First-principles data

Crystal, Symmetry, System, Functional, Calculated band gap [eV], experimental value
Fe3Co2Mn intermetallic, "P-3m1, #164", (0001) in-plane biaxial strain of +1.5%, LAK, 0.0, -
delta-tungsten carbide, -, (0001) in-plane biaxial strain of -0.5%, DFT (PBE), 0.0, "unstrained WC (P-6m2): band gap = 0 eV (a metal, no gap)"
titanium iridium silicide (TiIrSi2), "P4/mmm, #123", -, WC, 0.0, -
Au2S (gold(I) sulfide), "Pn-3m, #224", -, GW (G0W0@PBE), 2.9, -
CdSbGaS4, "I-4, #82", -, revPBE, 0.9, -
tantalum niobium carbide (Ta2Nb4C3), "C2/m, #12", "C2/m ordering, 44% unlike pairs", DFT-LDA, 0.0, -
CuScO2 (copper scandium oxide), "R-3m, #166", with the lattice vectors of CuInO2, HSE06 hybrid DFT, 3.7, "unstrained CuScO2 (3-layer polytype, R-3m): optical gap = 3.88 eV (powder, UV-vis absorption spectra)"
In2Al2As3P, "P1, #1", -, DFT (PBE), 0.7, -